Task: estimate the r²SCAN+rVV10 result for C13H12N2O5 (space group P-1).
Answer: carbon 2p occupation number per atom 2.6, DOS-weighted average of E − E$_{VBM}$ over occupied C 2p states -5.24 eV, hydrogen 1s occupation number per atom 0.7, DOS-weighted average of E − E$_{VBM}$ over occupied H 1s states -5.43 eV, oxygen 2p occupation number per atom 4.4 and DOS-weighted average of E − E$_{VBM}$ over occupied O 2p states -4.28 eV

Q: What does r²SCAN give for sodium metaphosphate (space group P$\bar{1}$)?
A: The second-order elastic constant C$_{24}$ is 4.0 GPa, the second-order elastic constant C$_{25}$ is -0.5 GPa, the second-order elastic constant C$_{26}$ is 0.1 GPa, the second-order elastic constant C$_{34}$ is 6.7 GPa, the second-order elastic constant C$_{35}$ is 9.0 GPa and the second-order elastic constant C$_{36}$ is 2.6 GPa.

Q: What does r²SCAN give for C$_{4}$H$_{8}$ClF$_{2}$NO$_{2}$ (space group P2$_{1}$/c)?
A: The bandgap (r2SCAN, SOC not included) is 5.15 eV.

Q: What does r²SCAN give for Nb$_{3}$MoMn$_{8}$ intermetallic (space group P1)?
A: The average Nb Bader charge is 0.71 e, the average Mo Bader charge is -0.11 e and the average Mn Bader charge is -0.25 e.

Task: estimate the r²SCAN result for ScNbSi (scandium niobium silicide) (space group I4/mmm).
Answer: mean Bader atomic volume of scandium 12.0 Å³, mean Bader atomic volume of niobium 17.1 Å³ and mean Bader atomic volume of silicon 26.4 Å³

Task: estimate the r²SCAN result for SrCuScS$_{3}$ (strontium copper scandium sulfide) (space group P2$_{1}$/m).
Answer: calculated energy band gap 0.71 eV
Measurements on SrCuScS3 (Cmcm) find a band gap of 2.24 eV (powder, diffuse reflectance).

Q: What does r²SCAN give for CaNiRhSi$_{2}$ (calcium nickel rhodium silicide) (space group I$\bar{4}$m2)?
A: The plasma energy is 4.42 eV, the rms Fermi velocity ⟨v_F²⟩^(1/2) is 4.69 ×10⁵ m/s, the product of electrical resistivity ρ and carrier mean free path λ is 12.6 ×10⁻¹⁶ Ω m², the lowest free-carrier plasma energy is 4.36 eV, the largest principal plasma frequency is 4.54 eV and the ρλ product along the best axis is 11.8 ×10⁻¹⁶ Ω m².

Q: What does r²SCAN give for Ni$_{5}$GaAl$_{2}$ intermetallic (space group Cmmm)?
A: The PDOS(E$_{F}$) of nickel 3d orbitals per eV per atom of Ni is 0.56, the PDOS(E$_{F}$) of gallium 4s orbitals per eV per atom of Ga is 0.040, the PDOS(E$_{F}$) of gallium 4p orbitals per eV per atom of Ga is 0.18 and the PDOS(E$_{F}$) of aluminum 3p orbitals per eV per atom of Al is 0.30.